DFT results

Calculations on LiAuI₆ in P1̄ with r2SCAN+rVV10 yield a formation energy of -0.35 eV per atom.
Calculations on Zr5Mn4Ni in P4/mmm with DFT (r2SCAN) yield a states at the Fermi level per eV per atom of its element (Zr 4d) of 0.72, a states at the Fermi level per eV per atom of its element (Mn 3d) of 0.38 and a states at the Fermi level per eV per atom of its element (Ni 3d) of 0.48.
With DFT (r2SCAN), we obtain for hexagonal bismuth(III) phosphate in P3₁21 a bulk modulus of 64 GPa. As measured, BiPO4 (P21/c) has a bulk modulus of 117 GPa (high-pressure powder X-ray diffraction).
With DFT (r2SCAN), we obtain for Ag2ZnAl in Pmm2 an interband ε2 (0.5 eV) of 57, an interband ε2 (0.75 eV) of 37, an interband ε2 (1 eV) of 39, an interband ε2 (1.25 eV) of 43, an interband ε2 (1.5 eV) of 27 and an interband ε2 (2 eV) of 16.